DFT results

Within r²SCAN, CdHgTe2 [P3m1] is found to have a lattice constant a of 4.638 Å, a lattice constant c of 7.603 Å, a density of 6.661 g/cm³ and a mean distance to the nearest neighbour of 2.841 Å. Li2HfF6 [P-31m] was studied in r²SCAN, where its lattice constant a equals 4.915 Å, its lattice constant c equals 4.598 Å, its density equals 5.288 g/cm³ and its mean distance to the nearest neighbour equals 1.996 Å. When Li2HfF6 (P-31m) is measured, a = 4.969, c = 4.637 Å (Li2ZrF6 type). Within r²SCAN, Li2AgInCl6 [R3] is found to have a lattice constant a of 6.497 Å, a lattice constant c of 17.87 Å, a density of 3.425 g/cm³ and a mean distance to the nearest neighbour of 2.527 Å. Within r²SCAN, HfTiNi2W2 [Imm2] is found to have a lattice constant a of 4.991 Å, a lattice constant b of 4.998 Å, a lattice constant c of 7.383 Å, a density of 12.83 g/cm³ and a mean distance to the nearest neighbour of 2.613 Å. Within r²SCAN+D3(BJ), Sb2Se2Te [R3m] (uniaxially strained by -1% along [0001]) is found to have a lattice constant a of 4.121 Å, a lattice constant c of 29.23 Å, a density of 6.131 g/cm³, a mean distance to the nearest neighbour of 2.903 Å, a shortest distance from Se to its first shell of neighbours of 2.812 Å and a longest distance from Se to its first shell of neighbours of 3.013 Å. In the lab, unstrained Sb2Se2Te (R3m) shows a = 4.112, c = 29.495 Å (diffraction). Within HSE06, Pb2ZrTiO6 [Cm] (-3% equibiaxial strain in (010)) is found to have a lattice constant a of 5.794 Å, a lattice constant b of 5.913 Å, a lattice constant c of 7.717 Å, a density of 8.159 g/cm³, a mean distance to the nearest neighbour of 1.992 Å and a shortest distance from Ti to its first shell of neighbours of 1.819 Å. Within r²SCAN, Ru2Cu2Zn3Cd [Fmmm] (+2% equibiaxial strain in (001)) is found to have a lattice constant a of 6.914 Å, a lattice constant b of 8.061 Å, a lattice constant c of 8.043 Å, a density of 9.450 g/cm³, a mean distance to the nearest neighbour of 2.652 Å and a shortest distance from Zn to its first shell of neighbours of 2.652 Å. Within HSE06, Rb3K3TeS2Se3 [R3] is found to have a lattice constant a of 9.196 Å, a lattice constant c of 18.56 Å, a density of 2.941 g/cm³, a mean distance to the nearest neighbour of 2.870 Å, a shortest distance from Rb to its first shell of neighbours of 3.525 Å and a longest distance from Rb to its first shell of neighbours of 4.473 Å. Within r²SCAN, Ag2ZnSnS4 [I-4] is found to have a lattice constant a of 5.818 Å, a lattice constant c of 10.86 Å, a density of 4.770 g/cm³ and a mean distance to the nearest neighbour of 2.402 Å. In the lab, Ag2ZnSnS4 (I-4) shows a = 5.813, c = 10.779 Å (295 K, joint neutron and X-ray powder Rietveld refinement) and a density of 4.822 g/cm³ (pirquitasite, calculated from X-ray cell, X-ray diffraction). CdZn2SeTe2 [P2] (uniaxially strained by +1.2% along [010]) was studied in HSE06, where its lattice constant a equals 4.164 Å, its lattice constant b equals 9.873 Å, its lattice constant c equals 4.300 Å, its density equals 6.132 g/cm³, its mean distance to the nearest neighbour equals 2.641 Å and its shortest distance from Te to its first shell of neighbours equals 2.669 Å. Hf2N [P-3m1] was studied in r²SCAN, where its lattice constant a equals 3.227 Å, its lattice constant c equals 5.158 Å, its density equals 13.24 g/cm³ and its mean distance to the nearest neighbour equals 2.258 Å. Se2S [C2] (-1.2% biaxial strain in the (010) plane) was studied in r²SCAN+D3(BJ) (remark: doubtful: two programs disagree under rev-vdW-DF2), where its lattice constant a equals 7.242 Å and its lattice constant b equals 4.539 Å. Within PBEsol, CrB-type VB is found to have a lattice constant a of 3.014 Å, a lattice constant b of 7.971 Å, a lattice constant c of 2.947 Å, a density of 5.792 g/cm³ and a mean distance to the nearest neighbour of 1.998 Å. As measured, it has a = 3.1, b = 8.17, c = 2.98 Å (diffraction, on the paper's own axes) and a density of 5.62 g/cm³ (X-ray density). Within PBEsol, Li3TbBi2 [P-3m1] is found to have a lattice constant a of 4.625 Å, a lattice constant c of 7.201 Å, a density of 7.441 g/cm³ and a mean distance to the nearest neighbour of 2.862 Å. As measured, Li3TbBi2 (P-3m1) has a = 4.617, c = 7.309 Å (200 K, diffraction). TiVN [P4/nmm] was studied in r²SCAN, where its lattice constant a equals 3.038 Å, its lattice constant c equals 7.135 Å, its density equals 5.689 g/cm³ and its mean distance to the nearest neighbour equals 1.986 Å. Within r²SCAN, TaIrRhAl [I-4m2] is found to have a lattice constant a of 4.053 Å, a lattice constant c of 7.232 Å, a density of 14.06 g/cm³ and a mean distance to the nearest neighbour of 2.716 Å.